Simulation summary

TaLa<sub>2</sub>LiS<sub>4</sub>O<sub>2</sub> (P1) was studied in MACE-MPA-0 (machine-learned potential), where its wavenumber of the lowest-lying optical phonon at the Brillouin zone centre (negative if imaginary) equals 61.55 cm⁻¹.
Within r²SCAN+D3(BJ), BiSb<sub>3</sub>S<sub>4</sub>Te<sub>2</sub> (Cm) (under uniaxial strain of -2% in the [010] direction) (remark: without LO-TO splitting) is found to have a highest optical phonon frequency at Γ of 266 cm⁻¹.
ordered Sc<sub>0.5</sub>Al<sub>0.5</sub>N (Pmc2<sub>1</sub>) (under uniaxial strain of -0.75% in the [010] direction) was studied in DFT-PBEsol, where its wavenumber of the lowest-lying optical phonon at the Brillouin zone centre (negative if imaginary) equals 126.6 cm⁻¹, its average κ<sub>L</sub> at 300 K equals 39.93 W/m·K and its direction-averaged lattice contribution to the thermal conductivity at 300 K with every element isotopically pure equals 39.94 W/m·K.
MnBaSb (P4/nmm) was studied in optB88-vdW (remark: not the ground state), where its volume per atom equals 29.4 A^3/atom.
Within DD-r²SCANH, ordered Cd<sub>0.125</sub>Hg<sub>0.125</sub>Zn<sub>0.75</sub>S (P3m1) is found to have a calculated minimum vertical band gap of 2.269 eV.
Within PET-OMat-S (machine-learned potential), L12 AgPt<sub>3</sub> (Pm-3m) (under uniaxial strain of +1.6% in the [001] direction, other dimensions fixed) is found to have a strain energy of 3.004 meV per atom and a σ (uniaxial, tension positive) of 3.720 GPa.
Zn<sub>2</sub>CdCa<sub>2</sub>Te<sub>5</sub> (I-4m2) was studied in AM05+U, where its volume per atom equals 34.8 A^3/atom.
Au<sub>8</sub>Cr (I4/mmm) was studied in MACE-MPA-0 (machine-learned potential), where its heat of formation equals 0.02 eV/atom.
Co<sub>2</sub>AlTi (P4/mmm) was studied in r²SCAN+SOC, where its DOS near E<sub>F</sub> (about ±0.4 eV) equals 0.321 states/eV per atom, its highest spin magnetic moment among all atomic sites equals 0.873 μ_B and its largest orbital moment magnitude on any atom equals 0.020 μ_B. In the lab, Co2AlTi (Fm-3m) shows an ordered moment of 0.35 μB (for Co).
Within LAK, SnZrPb2O7 (C2) is found to have an average electron effective mass of 1.17 m_0.
Hf<sub>2</sub>N<sub>2</sub>Se (Immm) was studied in DFT-HSE06, where its calculated band gap equals 2.94 eV.
W<sub>3</sub>Si<sub>4</sub> (I4/mmm) was studied in DFT-PBEsol (remark: without LO-TO splitting), where its highest optical phonon frequency at Γ equals 440 cm⁻¹.